Computed values

| Formula | Space group | Method | Bulk modulus B0 [GPa] | measured |
|---|---|---|---|---|
| LaAg₃Zn | Cm | DFT (PBEsol) | 79 | - |
| WCoIr | Imm2 | PET-OMat-S (machine-learned potential) | 277 | - |
| ScAgPtZn | F-43m | hybrid DFT (HSE06) | 122 | - |
| TiTa₂W₃ | P2/m | MACE-MPA-0 (machine-learned potential) | 256 | - |
| Ta₆W₄CuRh | I4/mmm | PET-MAD-S 1.6 (machine-learned potential) | 195 | - |
| AgCuTlInTe₄ | I-4 | DFT (LDA) | 49 | - |
| HfNb2Mo5 | I4/mmm | DFT (PBEsol) | 230 | - |
| GaAl₄BAs₆ | Cm | PET-MAD-S 1.6 (machine-learned potential) | 75 | - |
| Ca₂RuPt₃ | R-3m | PET-OMat-S (machine-learned potential) | 129 | - |
| Al₂AsP | C222 | PET-OMat-S (machine-learned potential) | 74 | - |
| I8Br3Cl | P1 | PET-OMAD-S+D3(BJ) (machine-learned potential) | 13 | - |
| Cd₃Hg₅S₆Se₂ | P3m1 | Stillinger-Weber (force field) | 62 | - |
| NaAgHgGeSSe3 | P1 | DFT (PBEsol) | 30 | - |
| LaTiO | P4/nmm | rVV10 | 105 | - |
| MgCdPtO₄ | Imma | DFT (PBEsol) | 145 | - |
| TiMo₂SiC₄ | P3m1 | HSEsol | 223 | - |
| Zr₂CO | P4mm | DFT (PBEsol) | 225 | - |
| Ag₄CaAs₂ | R-3m | PET-OMat-S (machine-learned potential) | 64 | - |
| Ir₂GaAl | P4/mmm | SG4 | 251 | - |
| Au₆Sn₂Bi₃Sb | Amm2 | DFT (PBEsol) | 85 | - |
| InGaB₂N₄ | I-42m | DFT (PBEsol) | 239 | - |
| Li₄CaP₂ | R-3m | DFT (PBEsol) | 47 | - |
| In₃GaAl₂Sb₆ | P3m1 | DFT (PBEsol) | 47 | - |
| SrIrZn | Imma | PET-OMat-S (machine-learned potential) | 85 | - |
| Sc₂PSe | P4/mmm | DFT (r2SCAN) | 97 | - |
| LaCuAuAg | R3m | SevenNet-l3i5 (machine-learned potential) | 75 | - |
| TiNb2Si2C5 | P3m1 | SevenNet-0 (machine-learned potential) | 213 | - |
| NaTaF₆ (sodium hexafluorotantalate) | Fm-3m | PET-MAD-S 1.6 (machine-learned potential) | 26 | bulk modulus = 14.47 GPa (high-pressure powder diffraction) |
| Mg₂AuSn | P4/mmm | hybrid DFT (HSE06) | 61 | - |
| InAl₂BSb₄ | Amm2 | DFT (PBEsol) | 55 | - |
| ScCo₄Zn | F-43m | DFT (PBEsol) | 162 | - |
| CsRbK₂Cl₄ | P2/m | BEEF-vdW | 15 | - |